Compound  Symmetry  System  Theory  Remark  Result  expt.
InNbO4  Cmmm  +2% biaxial strain in the (001) plane  LDA  -  atomic volume 12.5 Å³/atom  unstrained InNbO4 (P2/c): volume = 11.96 Å³/atom (diffraction)
orthorhombic HfSnO4  Cmmm  -2% uniaxial strain along [010]  rSCAN  -  electron effective mass 0.36 m0  -
hexagonal NbC  P-6m2  -  PET-MAD-S 1.6 (machine-learned potential)  -  formation energy per atom -0.34 eV atom⁻¹  NbC (Fm-3m): formation enthalpy = -33.2 kcal/mol (298 K)
orthorhombic TiVGe4  F222  -2.4% biaxial strain in the (001) plane, other dimensions held  PBEsol  -  average nearest-neighbor distance 2.565 Å; smallest first-neighbour distance of vanadium 2.568 Å; maximum first-shell V–neighbour separation r_max 2.759 Å  -
trigonal GaAl2B3N6  P3m1  -  r2SCAN+rVV10  -  cell parameter a 2.797 Å; cell parameter along the c axis 14.51 Å; crystal density 4.057 g/cm³; average nearest-neighbor distance 1.720 Å; smallest first-neighbour distance of nitrogen 1.581 Å; maximum first-shell N–neighbour separation r_max 1.953 Å  -
tetragonal HfO2  -  +1% biaxial strain in the (001) plane  LDA  -  computed energy gap 4.45 eV  HfO2 (phase not stated): band gap = 5.6 eV (approximate, gate dielectric)
tetragonal Sr2NbSnO6  P4/mmm  at 2.5 GPa  PBEsol  -  atomic volume 13.1 Å³/atom  -
trigonal InB2N3  P3m1  -3.6% uniaxial strain along [0001]  PW91  -  computed minimum vertical band gap 0.446 eV  -
In3AlAs3Sb  Pmm2  -  PET-OMAD-S (machine-learned potential)  -  formation energy per atom -0.19 eV atom⁻¹  -
hexagonal Pd2AuNiGe2  P-6m2  -  revPBE  -  density of states within about 0.2 eV of the Fermi energy 0.518 states/eV per atom  -
Na2TaNbO6  R-3  -  MACE-MPA-0 (machine-learned potential)  -  atomic volume 12.3 Å³/atom  -
rhombohedral ScInN2  R-3m  -  PBEsol  -  εs 42.9  -
monoclinic In2Al5PAs6  Cm  +3.6% shear strain between [100] and [010]  r2SCAN  -  computed energy gap 1.53 eV  -
rhombohedral PbBi2HfO6  R32  at 6 GPa  mBJ  -  hole effective mass mh* harmonically averaged over directions 0.705 m0  -
tetragonal IrNi3Si8  P4/mmm  -  r2SCAN  -  density of states within about 0.4 eV of the Fermi energy 0.180 states/eV per atom  -
rhombohedral Sc2TiBiO6  R3  -  PBE  -  maximum local spin moment 0.897 μ_B  -
orthorhombic Sr2HfTiO6  Pmm2  -  rSCAN  doubtful: it includes the strain energy of another functional's geometry  formation energy per atom -3.60 eV atom⁻¹  -
trigonal HfS2  P-3m1  on the lattice of HfSe2  HSE06  -  computed energy gap 2.14 eV  unstrained HfS2 (P-3m1): band gap = 1.96 eV
Li3ScGa2S6  -  2D sheet, on the lattice of Li3AlGa2S6  HSE06  -  computed minimum vertical band gap 3.957 eV  -
rhombohedral PbZnSSe  R3m  -  PET-MAD-S 1.6 (machine-learned potential)  -  formation energy per atom -0.65 eV atom⁻¹  -
In4PAs3  Pmm2  +1.2% biaxial strain in the (001) plane  GFN1-xTB (tight binding)  -  softest optical mode frequency at q = 0 (negative if unstable) 17.86 cm-1  -
orthorhombic SrPbNd4O8  Amm2  -  PBE  -  electron effective mass 4.30 m0  -
GaAl3Sb2As2  Pm  +1% uniaxial strain along [010]  PBEsol  -  computed minimum vertical band gap 0.293 eV  -
tetragonal Ca3Hf3Sn2C2  P-4m2  -  r2SCAN  -  computed energy gap 0.00 eV  -
Ti2Ru4RhAl3  P4mm  -1.5% biaxial strain in the (110) plane  PBEsol  -  cell parameter a 3.011 Å; cell parameter along the c axis 14.70 Å; crystal density 8.521 g/cm³; average nearest-neighbor distance 2.547 Å; smallest first-neighbour distance of rhodium 2.587 Å; maximum first-shell Rh–neighbour separation r_max 3.011 Å  -
orthorhombic GeSc2SeTe3  Imm2  -1.5% uniaxial strain along [010]  LDA  doubtful: the gap is so narrow that the bands may be crossed or inverted  computed energy gap 0.04 eV  -
tetragonal IrMo2Al  P4/mmm  -  PET-OMat-S (machine-learned potential)  -  bulk elastic modulus 227 GPa  -
tetragonal MnRu3  P4/mmm  -  PBE  -  magnetization M 0.00 Bohr magnetons per atom  -
SnSiS2Se2  -  2D sheet, +1.5% biaxial strain in its plane  PBEsol  doubtful  ionization potential (IP) 6.11 eV  -
rhombohedral CdInScO4  R3m  -  LDA  -  computed minimum vertical band gap 1.230 eV  -
hexagonal HfMoS4  P-6m2  -  r2SCAN+rVV10  doubtful  density of states within about 0.2 eV of the Fermi energy 0.124 states/eV per atom  -
rhombohedral In3Au3GaSb  R3m  -  PBEsol  doubtful: it relaxed to a cell whose proportions differ from the given one's by over 8%  atomic volume 22.5 Å³/atom  -